DFT results

We ran r²SCAN on Ba$_3$SrTa$_2$O$_9$ in P$\bar{3}$m1 (+1% isotropic strain within the (0001) plane) and found that its lattice constant a is 6.021 Å, its lattice constant c is 7.480 Å, its density is 7.109 g/cm³, its mean distance to the nearest neighbour is 2.188 Å, its shortest distance from Ba to its first shell of neighbours is 2.935 Å and its longest distance from Ba to its first shell of neighbours is 3.015 Å. As measured, unstrained Ba3SrTa2O9 (P-3m1) has a = 5.95, c = 7.47 Å (powder).
When CdZn3SeTe3 in R3m (at 2 GPa) is calculated with r²SCAN, the lattice constant a is 4.275 Å, the lattice constant c is 41.84 Å, the density is 5.793 g/cm³ and the mean distance to the nearest neighbour is 2.568 Å.
When Sc$_4$In$_2$O in I4/mmm is calculated with r²SCAN, the lattice constant a is 4.329 Å, the lattice constant c is 15.29 Å, the density is 4.933 g/cm³ and the mean distance to the nearest neighbour is 2.495 Å.
When BaCa2La in P4/mmm is calculated with GGA-PBEsol, the lattice constant a is 4.285 Å, the lattice constant c is 9.389 Å, the density is 3.432 g/cm³ and the mean distance to the nearest neighbour is 3.760 Å.
When MgZr$_4$InC$_2$ in P$\bar{6}$m2 is calculated with r²SCAN, the lattice constant a is 3.345 Å, the lattice constant c is 15.51 Å, the density is 5.834 g/cm³ and the mean distance to the nearest neighbour is 2.538 Å.
When Hf$_4$TaW$_3$Si$_4$ in I$\bar{4}$2m (-1.5% isotropic strain within the (001) plane) is calculated with GGA-PBEsol, the lattice constant a is 5.215 Å, the lattice constant c is 14.46 Å, the density is 13.17 g/cm³, the mean distance to the nearest neighbour is 2.647 Å, the shortest distance from Hf to its first shell of neighbours is 2.694 Å and the longest distance from Hf to its first shell of neighbours is 2.718 Å.
We ran r²SCAN on Sc2GaAlN4 in P3m1 and found that its lattice constant a is 3.327 Å, its lattice constant c is 10.57 Å, its density is 3.976 g/cm³ and its mean distance to the nearest neighbour is 1.979 Å.
We ran r²SCAN on titanium dioxide(B) in C2/m and found that its lattice constant a is 12.19 Å, its lattice constant b is 3.733 Å, its lattice constant c is 6.560 Å, its density is 3.717 g/cm³, its mean distance to the nearest neighbour is 1.851 Å and its β of the conventional cell is 107.0 °. As measured, it has a = 12.179, b = 3.741, c = 6.525 Å (powder, diffraction, on the paper's own axes) and a density of 3.73 g/cm³ (TiO2(B), monoclinic).
When tantalum digermanide (TaGe$_2$) in P4/nmm is calculated with r²SCAN, the lattice constant a is 3.546 Å, the lattice constant c is 8.063 Å, the density is 10.69 g/cm³ and the mean distance to the nearest neighbour is 2.665 Å. In experiments on TaGe2 (CrSi2 type, P6222), the density is 11.28 g/cm³ (pycnometric).
When Hf$_2$TiSiO$_8$ in I$\bar{4}$m2 is calculated with r²SCAN, the lattice constant a is 6.675 Å, the lattice constant c is 6.174 Å, the density is 6.772 g/cm³, the mean distance to the nearest neighbour is 1.778 Å, the shortest distance from Ti to its first shell of neighbours is 1.787 Å and the longest distance from Ti to its first shell of neighbours is 1.787 Å.
We ran HSE on MgZn3S2Te2 in C2 (+0.8% uniaxial strain along [100]) and found that its lattice constant a is 13.08 Å, its lattice constant b is 5.824 Å, its lattice constant c is 5.863 Å, its density is 4.476 g/cm³, its mean distance to the nearest neighbour is 2.457 Å and its shortest distance from Te to its first shell of neighbours is 2.637 Å.
When NbMoSeTe$_3$ in P3m1 (-1.5% isotropic strain within the (0001) plane) is calculated with r2SCAN+rVV10, the lattice constant a is 3.509 Å, the lattice constant c is 13.95 Å, the density is 7.265 g/cm³, the mean distance to the nearest neighbour is 2.686 Å, the shortest distance from Nb to its first shell of neighbours is 2.587 Å and the longest distance from Nb to its first shell of neighbours is 2.799 Å.
When Ti$_6$PdAu in Pm$\bar{3}$ is calculated with r²SCAN, the lattice constant a is 5.068 Å, the density is 7.533 g/cm³ and the mean distance to the nearest neighbour is 2.595 Å.
We ran HSE on Be$_2$Hg$_4$TeSe$_5$ in Cm (-4.5% isotropic strain within the (001) plane) and found that its lattice constant a is 6.903 Å, its lattice constant b is 11.80 Å, its lattice constant c is 7.048 Å, its density is 7.767 g/cm³, its mean distance to the nearest neighbour is 2.339 Å and its shortest distance from Te to its first shell of neighbours is 2.396 Å.
We ran r²SCAN on MoN2 in P63/mmc (at 2.5 GPa) and found that its lattice constant a is 2.907 Å, its lattice constant c is 7.715 Å, its density is 7.293 g/cm³, its mean distance to the nearest neighbour is 1.614 Å, its shortest distance from Mo to its first shell of neighbours is 2.086 Å and its longest distance from Mo to its first shell of neighbours is 2.086 Å.
When In$_2$GaF$_5$ in I4mm (under uniaxial strain of -1% in the [110] direction) is calculated with r2SCAN+rVV10, the lattice constant a is 5.837 Å, the lattice constant c is 8.868 Å, the density is 4.335 g/cm³, the mean distance to the nearest neighbour is 2.016 Å, the shortest distance from Ga to its first shell of neighbours is 1.792 Å and the longest distance from Ga to its first shell of neighbours is 1.871 Å.
We ran r²SCAN on Ag$_2$SiS$_3$ in Cmc2$_1$ and found that its lattice constant a is 11.55 Å, its lattice constant b is 7.051 Å, its lattice constant c is 6.282 Å, its density is 4.415 g/cm³ and its mean distance to the nearest neighbour is 2.242 Å. Measurements on Ag2SiS3 (monoclinic, P21/c) find a density of 4.3988 g/cm³ (calculated from X-ray cell).
We ran r²SCAN on Rb$_2$RuO$_2$Cl$_4$ in I4/mmm and found that its lattice constant a is 7.165 Å, its lattice constant c is 9.096 Å, its density is 3.171 g/cm³, its mean distance to the nearest neighbour is 2.400 Å and its mean distance from Rb to its 12 nearest neighbours is 3.480 Å.
We ran r²SCAN on NiPdZn$_5$ in P4/mmm (remark: doubtful) and found that its lattice constant a is 4.120 Å and its lattice constant c is 5.859 Å.
We ran GGA-PBEsol on cubic antiperovskite Ca$_3$NSb (pressure: 3 GPa) and found that its lattice constant a is 4.732 Å, its density is 4.013 g/cm³, its mean distance to the nearest neighbour is 2.562 Å, its shortest distance from Ca to its first shell of neighbours is 2.366 Å, its longest distance from Ca to its first shell of neighbours is 2.366 Å and its change in volume is -4.286 %. Experimentally, Ca3NSb (Pm-3m) at ambient pressure has a = 4.854 Å (powder X-ray diffraction).
We ran r²SCAN on Rh$_2$In$_2$Sn in P$\bar{3}$m1 (+3% isotropic strain within the (0001) plane) and found that its lattice constant a is 4.593 Å, its lattice constant c is 5.446 Å, its density is 9.248 g/cm³, its mean distance to the nearest neighbour is 2.728 Å, its shortest distance from Rh to its first shell of neighbours is 2.720 Å and its longest distance from Rh to its first shell of neighbours is 3.064 Å.
When BaVNiP$_2$ in I$\bar{4}$m2 is calculated with GGA-PBEsol, the lattice constant a is 3.860 Å, the lattice constant c is 12.51 Å, the density is 5.504 g/cm³, the mean distance to the nearest neighbour is 2.499 Å, the shortest distance from V to its first shell of neighbours is 2.294 Å and the longest distance from V to its first shell of neighbours is 2.294 Å.
When Al$_4$P$_2$AsSb in R3m is calculated with r²SCAN, the lattice constant a is 4.026 Å, the lattice constant c is 39.60 Å, the density is 3.285 g/cm³, the mean distance to the nearest neighbour is 2.425 Å, the shortest distance from Sb to its first shell of neighbours is 2.566 Å and the longest distance from Sb to its first shell of neighbours is 2.655 Å.
When La$_2$Ru$_2$GeSi in P4mm (pressure: 8 GPa) is calculated with r²SCAN, the lattice constant a is 4.213 Å, the lattice constant c is 6.769 Å, the density is 8.025 g/cm³, the mean distance to the nearest neighbour is 2.626 Å, the shortest distance from Ge to its first shell of neighbours is 2.479 Å and the longest distance from Ge to its first shell of neighbours is 2.479 Å.
When MgAg$_2$SnSe$_4$ in I$\bar{4}$ is calculated with r²SCAN, the lattice constant a is 6.106 Å, the lattice constant c is 11.76 Å, the density is 5.109 g/cm³ and the mean distance to the nearest neighbour is 2.584 Å.
When Gd3Ag2Al in P4/mmm is calculated with GGA-PBEsol, the lattice constant a is 3.596 Å, the lattice constant c is 10.85 Å, the density is 8.459 g/cm³, the mean distance to the nearest neighbour is 3.112 Å and the mean distance from Gd to its 8 nearest neighbours is 3.120 Å.
When K$_3$AuSeS in R3c is calculated with r²SCAN, the lattice constant a is 8.772 Å, the lattice constant c is 17.96 Å, the density is 3.541 g/cm³ and the mean distance to the nearest neighbour is 2.797 Å.
When Ti$_2$Au$_2$C in R$\bar{3}$m is calculated with r²SCAN, the lattice constant a is 3.076 Å, the lattice constant c is 26.89 Å, the density is 11.34 g/cm³ and the mean distance to the nearest neighbour is 2.386 Å.
We ran r2SCAN+D3(BJ) on Hf$_2$PtSe$_3$STe$_2$ in Cm and found that its lattice constant a is 19.01 Å, its lattice constant b is 3.795 Å, its lattice constant c is 6.305 Å, its density is 7.862 g/cm³, its mean distance to the nearest neighbour is 2.579 Å and its β of the conventional cell is 91.91 °.
When Cd$_4$ZnSe$_2$Te$_3$ in R3m is calculated with r²SCAN, the lattice constant a is 4.451 Å, the lattice constant c is 54.66 Å, the density is 5.608 g/cm³ and the mean distance to the nearest neighbour is 2.667 Å.
We ran r²SCAN on Zr$_4$Sn$_2$CN in P$\bar{3}$m1 and found that its lattice constant a is 3.342 Å, its lattice constant c is 14.62 Å, its density is 7.377 g/cm³ and its mean distance to the nearest neighbour is 2.493 Å.
We ran r²SCAN on K$_2$PbGeBr$_6$ in R3 (pressure: 3 GPa) and found that its lattice constant a is 7.882 Å, its lattice constant c is 17.47 Å, its density is 4.440 g/cm³ and its mean distance to the nearest neighbour is 2.827 Å.